HfTiZr2O2 in P1, at 6 GPa / GGA-PBEsol / mean atomic volume: 14 Å^3/atom
TlSr2BiO5 (thallium strontium bismuth oxide) in Immm / r²SCAN / mean atomic volume: 17 Å^3/atom
Ru3Ni2Al5 in P2/m, -0.75% biaxial strain in the (001) plane / GGA-PBEsol / mean atomic volume: 13 Å^3/atom
BeCd6Se5Te2 in R3m / HSE06 / mean atomic volume: 29 Å^3/atom
ZnTe in Pnma / HSE06+D3(BJ) / mean atomic volume: 27 Å^3/atom [experiment: ZnTe (F-43m): volume 28.22 Å³/atom (diffraction)]
Ba2ZnGa intermetallic in Imm2 / r²SCAN / mean atomic volume: 32 Å^3/atom
Ba2SrMgTe4 in P2/m / PET-OMat-S (machine-learned potential) / mean atomic volume: 38 Å^3/atom
ZnHgSeTe in Pmm2 / r²SCAN / mean atomic volume: 29 Å^3/atom
HoIn2O4Cl in P4/mmm / GGA-PBEsol / mean atomic volume: 15 Å^3/atom
WNb2S2Te4 in P3m1 / rev-vdW-DF2 / mean atomic volume: 24 Å^3/atom
MoSn2S2Se4 in P3m1, at 3 gigapascals / LDA / mean atomic volume: 20 Å^3/atom
lead dioxide (PbO2) in Pnma / SevenNet-l3i5 (machine-learned potential) / mean atomic volume: 14 Å^3/atom [experiment: PbO2 (P42/mnm): volume 13.88 Å³/atom (diffraction)]
MgZnPbCrO6 in R3 / PET-OMat-S (machine-learned potential) (remark: doubtful: this method may have relaxed the cell to another structure than the given one) / mean atomic volume: 11 Å^3/atom
GaAlSe2 (gallium aluminum selenide) in I4/mcm / LDA / mean atomic volume: 21 Å^3/atom
CsSrH3 (cesium strontium hydride) in Pm-3m, uniaxial strain ε = +1% along [001] / GGA-PBEsol / mean atomic volume: 22 Å^3/atom
SRO (SrRuO3) in P6_3mc, at 10 gigapascals / HSE06 / mean atomic volume: 12 Å^3/atom [experiment: SrRuO3 (Pnma) at ambient pressure: volume 12.08 Å³/atom (diffraction)]
hexagonal Ge2Bi2Te5 in P-3m1, -0.8% biaxial strain in the (0001) plane / rev-vdW-DF2 / mean atomic volume: 31 Å^3/atom
C2H5N3O3 in Cc / rVV10 / mean atomic volume: 8 Å^3/atom [experiment: volume 8.42 Å³/atom (77 K, diffraction)]
K4PdP2 (potassium palladium phosphide) in R-3m / PET-OMat-S (machine-learned potential) / mean atomic volume: 35 Å^3/atom
IrRh5Al8 intermetallic in P2/m / r²SCAN / mean atomic volume: 15 Å^3/atom
InGaSSe2 in P3m1 / rev-vdW-DF2 / mean atomic volume: 23 Å^3/atom
Rb4HfS4 in I-42m / LDA (remark: doubtful: it relaxed to a cell whose proportions differ from the given one's by over 8%) / mean atomic volume: 39 Å^3/atom
stillwellite-type lead borophosphate, -1.2% (10-10) biaxial strain / PET-OMat-S (machine-learned potential) / mean atomic volume: 12 Å^3/atom [experiment: unstrained PbBPO5 (P3121): volume 11.55 Å³/atom (diffraction)]
In3Ga5As8 (indium gallium arsenide) in R3m, R3m ordering, 25% unlike pairs / r²SCAN / mean atomic volume: 25 Å^3/atom
Pb2TiBiSe6 (lead titanium bismuth selenide) in R-3, -1% (0001) biaxial strain / r²SCAN / mean atomic volume: 28 Å^3/atom
Hf3GeO in Cmcm, +1.2% uniaxial strain along [100] / PET-OMAD-S (machine-learned potential) / mean atomic volume: 16 Å^3/atom
Mg2CdY3Cu3 in Amm2, -1.5% biaxial strain in the (001) plane / GGA-PBEsol / mean atomic volume: 20 Å^3/atom
Ta3W2Mo3 intermetallic in Immm, uniaxial strain ε = +1.6% along [010] / EAM (force field) / mean atomic volume: 17 Å^3/atom
chalcopyrite cadmium tin arsenide, uniaxial strain ε = +2% along [100] / MACE-MPA-0 (machine-learned potential) / mean atomic volume: 29 Å^3/atom
Ru3Pt2Ni in C2/m / GGA-PBEsol / mean atomic volume: 13 Å^3/atom
LaZnNb2O7Cl in P4/mmm / r²SCAN / mean atomic volume: 15 Å^3/atom
Pd3Al in I4/mmm / PET-MAD-S 1.6 (machine-learned potential) / mean atomic volume: 15 Å^3/atom